Calculated properties

| Compound | Space group | Case | Method | Remark | top zone-centre optical mode [cm⁻¹] | expt. |
|---|---|---|---|---|---|---|
| zinc-blende CuCl | F-43m | +2% uniaxial strain along [001] | MACE-MPA-0 (machine-learned potential) | without LO-TO splitting | 146 | unstrained CuCl (F-43m): highest zone-centre phonon 173 cm⁻¹ (single crystal, 80 K, Raman) |
| Ru$_4$Ge$_3$Si | R3 | - | SevenNet-0+D3(BJ) (machine-learned potential) | without LO-TO splitting | 342 | - |
| D022 Al$_3$Ta | I4/mmm | +2% uniaxial deformation along [001] | vdW-DF-C09 | without LO-TO splitting | 365 | - |
| CdI2-type MgI$_2$ | P$\bar{3}$m1 | - | PBE+D3(BJ) | without LO-TO splitting | 267 | - |
| wurtzite ZnO | P6$_3$mc | -2.4% (0001) biaxial strain | SevenNet-l3i5+D3(BJ) (machine-learned potential) | without LO-TO splitting | 552 | ZnO (P63mc): highest zone-centre phonon 552 cm⁻¹ (the silent B1 mode, at 10 K, by inelastic neutron scattering, on a single crystal) |
| GaSc$_5$YN$_7$ | Cm | - | PET-OMAD-S+D3(BJ) (machine-learned potential) | without LO-TO splitting | 667 | - |
| Li2MgZrO4 | I-4m2 | -0.8% uniaxial strain along [001] | DFT-PBEsol | without LO-TO splitting | 544 | - |
| B2 NiAl | Pm-3m | at 3 GPa | MEAM (force field) | without LO-TO splitting | 316 | - |
| zinc-blende GaSb | F-43m | - | PET-OMat-S (machine-learned potential) | without LO-TO splitting | 212 | highest zone-centre phonon 226 cm⁻¹ (by Raman scattering, on a bulk sample) |
| LiZnN | F-43m | - | DFT-PBE | without LO-TO splitting | 463 | - |
| CsCl | Pm-3m | -4.5% biaxial strain in the (110) plane, other dimensions held | PET-OMAD-S (machine-learned potential) | without LO-TO splitting | 136 | CsCl (Pm-3m): highest zone-centre phonon 101 cm⁻¹ (film, far-infrared transmission) |
| WTiC | P3m1 | - | DFT-PBEsol | without LO-TO splitting | 689 | - |